Calculated properties

| crystal | space group | case | method | remark | result | measured |
|---|---|---|---|---|---|---|
| Ti2NbGe2 | P4/mbm | - | BEEF-vdW | - | formation enthalpy -0.6 eV atom⁻¹ | - |
| SrAg2Zn2 | P4/nmm | (100) surface, 6.7 Å film | HSE06 | - | calculated E_gap 0.0 eV | - |
| cupric oxide | P42/mmc, no. 131 | Co incorporated on the Cu sublattice (CoCu), on 1 of 16 sublattice sites | PBEsol | - | DOS within ~0.4 eV of E_F 0.616 states/eV per atom; spin polarisation near the Fermi level -6.65 %; cell spin magnetic moment 0.997 Bohr magnetons; largest atomic spin magnetic moment 0.790 Bohr magnetons | - |
| NiPd5 | R32, no. 155 | - | GAM | - | DOS within ~0.2 eV of E_F 1.785 states/eV per atom; spin polarisation near the Fermi level -80.40 %; largest atomic spin magnetic moment 1.020 Bohr magnetons | - |
| Sn2Ag2Mg2Sr | R-3m, no. 166 | neutral Sn self-interstitial (Sn_i), 28-atom supercell, referenced to the pure elements | HSE06 | doubtful: it includes the strain energy of another functional's geometry | energy of formation 1.7 eV | - |
| CaPt3P | I4mm | neutral Ca interstitial, 25-atom cell, from the pure elements | r2SCAN+SOC | doubtful: it includes the strain energy of another functional's geometry | energy of formation 2.5 eV | - |
| CsRb2LaF6 | C2/m | - | HSE06 | - | a 12.10 Å; unit-cell edge length b 7.085 Å; unit-cell edge length c 6.979 Å; crystallographic density D_x 3.720 g/cm³; mean nearest-neighbour (NN) spacing 2.477 Å; conventional unit cell angle β 123.8 degrees | - |
| AuAg6Zn2 | - | (110) film, about 11 Å thick (on the ordered crystal's own axes), with Pd for the outermost Ag | r2SCAN | doubtful: the cells may differ in a second way, such as a distortion that only some of them made, so their differences needn't come from the stated change | vacuum work function 4.6 eV | - |
| Zn4Rh4NbHf15 | I4mm, no. 107 | - | r2SCAN | - | DOS within ~0.4 eV of E_F 0.598 states/eV per atom | - |
| ZrHf6C3N4 | C2/m, no. 12 | neutral C vacancy (VC) (site 2 of 2), 42-atom supercell | r2SCAN | - | DOS within ~0.4 eV of E_F 0.231 states/eV per atom | - |
| anti-rutile dititanium nitride | - | Hf incorporated on the Ti sublattice (HfTi), 6.25% Hf substitution | TM | - | DOS within ~0.4 eV of E_F 0.495 states/eV per atom | - |
| HgCu2GeS2Te2 | Fmm2, no. 42 | - | MACE-MPA-0 (machine-learned potential) | - | V/N 25 Å³ per atom | - |
| CaZrIr2 | P4/mmm | - | PET-OMAD-S (machine-learned potential) | - | polycrystalline shear modulus in the Voigt-Reuss-Hill approximation 54.80 GPa; Young's modulus (Voigt–Reuss–Hill average) 143.6 GPa; elastic stiffness c11 198.1 GPa; elastic stiffness c12 94.23 GPa; elastic stiffness c13 95.45 GPa; elastic stiffness c33 170.2 GPa | - |
| GaAlPSb | Cm | (010) surface, 8.2 Å film | HSE06 | - | E_surf 0.5 J m⁻² | - |
| Cu7Ag2 (11-20) surface | R-3, no. 148 | film 4.6 angstroms in thickness | HSE06 | doubtful: the k-mesh, or the interpolation on it, may be too coarse | vacuum work function 4.3 eV | - |
| SnGe3 | Cm, no. 8 | - | r2SCAN | - | a 7.244 Å; unit-cell edge length b 4.183 Å; unit-cell edge length c 27.43 Å | - |
| RbTlI2 | R3m | Hg substituting for Tl, 1 in 7 | PBEsol | - | substitutional energy 1.6 eV | - |
| GaIn3Se4 | Cm, no. 8 | ultrathin sheet, 2-layer | rVV10 | - | hole effective mass m_h* harmonically averaged over directions 1.814 m0 | - |
| Ga2InSb3 (110) surface | Cmc21, no. 36 | film 4.3 angstroms in thickness | HSE06 | - | valence band maximum below the vacuum level 5.5 eV | - |
| lithium niobate-type magnesium titanate | - | Cr incorporated on the Ti sublattice (CrTi), on 1 of 8 sublattice sites | PBEsol | doubtful: differences from other cells or methods may come from unequal k-meshes, smearings or other settings | largest atomic spin magnetic moment 1.651 Bohr magnetons | - |
| InBi3Se6 | P21/m, no. 11 | S incorporated on the Se sublattice (SSe) (site 2 of 6), on 1 of 24 sublattice sites | HSE06 | - | calculated maximum gap around the Fermi energy 0.990 eV; calculated highest occupied to lowest unoccupied eigenvalue gap 0.990 eV | Bi1.5In0.5Se3 (alloy, R-3m): band gap = 0.6 eV (film, optical) |
| SnAg2 | I4/mmm, no. 139 | - | PET-OMat-S (machine-learned potential) | - | formation enthalpy 0.0 eV atom⁻¹ | - |
| A15 IrCr3 | - | Nb incorporated on the Cr sublattice (NbCr), on 1 of 24 sublattice sites | PBEsol | - | substitutional energy 0.0 eV | - |
| HfSbTe4 | C2/m | sheet, 1 layer | r2SCAN+D3(BJ) | - | formation enthalpy -0.4 eV atom⁻¹ | - |
| NpSi3 | P4/mmm, no. 123 | Ti incorporated on the Np sublattice (TiNp), on 1 of 8 sublattice sites | r2SCAN | - | substitutional energy 1.6 eV | - |
| CuRuNb (110) surface | I4mm, no. 107 | film 9.1 angstroms in thickness | PBEsol | - | DOS within ~0.2 eV of E_F 0.744 states/eV per atom | - |
| InCuLu (10-10) surface | P-62m, no. 189 | film 18.9 angstroms in thickness | r2SCAN+D3(BJ)-ATM | - | vacuum work function 3.6 eV | - |
| pyrite-type GeN2 | Pa-3 | (001) surface, 4.7 Å film | HISS | - | calculated E_gap 2.9 eV | - |
| CrRu2Zn | P4/mmm | (110) surface, 8.1 Å film | MACE-MPA-0 (machine-learned potential) | - | E_surf 2.2 J m⁻² | - |
| indium monoselenide | - | (001) slab, about 9 Å thick, with gallium in place of the outermost indium | HSE06 | - | DOS within ~0.2 eV of E_F 0.329 states/eV per atom | - |
| CdScCsBr6 | P312, no. 149 | neutral Br vacancy (VBr), 27-atom supercell, referenced to the pure elements | MS2 | doubtful: it includes the strain energy of another functional's geometry | energy of formation 3.3 eV | - |
| Ta3Nb3AsP5 | P1 | Ti substituting for Ta (next to 4 As and 2 P), 1 in 12 | HSE06 | - | substitutional energy -0.4 eV | - |